According to r2SCAN+rVV10, GaI (space group I4/mmm) has a quadrupole coupling size (I) of 47.8 MHz and a highest NQR line (I) of 14.3 MHz.
At the r2SCAN level, IrRh$_{5}$Sc$_{6}$ (space group Cmmm) shows a colour CIELAB (L*) of 74, a colour CIELAB (a*) of 7, a colour CIELAB (b*) of 21 and a colour CIELAB (C*) of 23.
At the r2SCAN+U level, NiO$_{6}$PuSr$_{2}$ (space group P2$_{1}$/c) shows a field gradient Vzz (Sr) of -4.03 ×10²¹ V/m², a field gradient's asymmetry (Sr) of 0.67, a quadrupole coupling size (Sr) of 29.7 MHz, a highest NQR line (Sr) of 4.76 MHz, a field gradient Vzz (Ni) of 0.24 ×10²¹ V/m² and a field gradient's asymmetry (Ni) of 0.37.
At the r2SCAN+rVV10 level, BrI$_{2}$Sc$_{2}$ (space group C2/m) shows a mean Bader basin volume (Sc) of 17.0 Å³, a mean Bader basin volume (I) of 46.1 Å³ and a mean Bader basin volume (Br) of 34.9 Å³.
At the r2SCAN level, Ca5Ga2Si (space group I4/mcm) shows a mean Bader basin volume (Ca) of 17.1 Å³, a mean Bader basin volume (Ga) of 40.2 Å³ and a mean Bader basin volume (Si) of 58.9 Å³.
According to r2SCAN, CdO$_{6}$PdTe (space group P$\bar{3}$1c) has a volume of 12.4 Å³ per atom.
At the r2SCAN+U level, Ag3Mn(PO4)2 (space group P-1) shows a magnetic moment of 0.00 μB per atom.
According to r2SCAN, Cu$_{4}$MgNiZn$_{2}$ (space group P4/mmm) has a states at the Fermi level per eV per atom of its element (Ni 3d) of 0.84, a states at the Fermi level per eV per atom of its element (Cu 3d) of 0.095 and a states at the Fermi level per eV per atom of its element (Zn 3d) of 0.008.
In experiments on Mn2O3 (Ia-3), the volume is 10.48 Å³/atom (diffraction). According to r2SCAN+U, Mn$_{2}$O$_{3}$ (space group R$\bar{3}$) has a volume of 10.3 Å³ per atom.
At the r2SCAN level, Y3CoAl3Si2 (space group P-62m) shows a shear modulus of 78.8 GPa, a Young's modulus of 188 GPa, a Poisson ratio of 0.19, a density of 4.55 g/cm³, a hydrostatic bulk modulus of 100 GPa and a universal anisotropy index of 0.32.
At the r2SCAN level, Mn$_{4}$Pd$_{5}$Pt$_{4}$ (space group I4/m) shows a formation energy of -0.47 eV per atom.
At the r2SCAN level, GaNbO$_{4}$ (space group Pnc2) shows a field gradient Vzz (Ga) of 2.72 ×10²¹ V/m², a field gradient's asymmetry (Ga) of 0.96, a quadrupole coupling size (Ga) of 11.2 MHz, a highest NQR line (Ga) of 6.43 MHz, a field gradient Vzz (Nb) of 12.8 ×10²¹ V/m² and a field gradient's asymmetry (Nb) of 0.30.
At the r2SCAN+U level, CuO$_{12}$Pu$_{3}$Rb$_{2}$ (space group P$\bar{1}$) shows a magnetic moment of 0.17 μB per atom.
At the r2SCAN level, Zr2NiPd3Al2 (space group P3m1) shows a states at the Fermi level per eV per atom of its element (Zr 4d) of 1.04, a states at the Fermi level per eV per atom of its element (Ni 3d) of 0.34, a states at the Fermi level per eV per atom of its element (Pd 4d) of 0.17 and a states at the Fermi level per eV per atom of its element (Al 3p) of 0.81.
According to r2SCAN+rVV10, Br$_{2}$Cl$_{2}$Si (space group C2/c) has an electron density of states mass of 0.79 m_e, an effective density of conduction states at 300 K of 1.8e+19 per cm³, a distance to the next conduction band of 0.54 eV, a hole mass of 4.3 m_e, a hole density of states mass of 7.9 m_e and an effective density of valence states at 300 K of 5.6e+20 per cm³.
According to r2SCAN, NbRuTaV (space group F$\bar{4}$3m) has an electrons per atom (filled shells, Ru 4d) of 7.2 and a band centre from the Fermi level (filled shells, Ru 4d) of -3.23 eV.